Simulation summary

Compound & Symmetry & Case & Functional & Result & expt. \\
\hline
cotunnite (PbCl$_2$) & #62 & sheared by +1.5% between the [010] and [100] axes & r2SCAN & computed smallest direct gap 4.444 eV & PbCl2 (Pnma): band gap = 4.86 eV (probably a direct gap, at an unstated temperature, from optical spectra, on microcrystals embedded in NaCl) \\
tetragonal Ta$_2$WFe & #123 & alternating spin-up and spin-down (100) planes & PBEsol & computed band gap 0.00 eV & - \\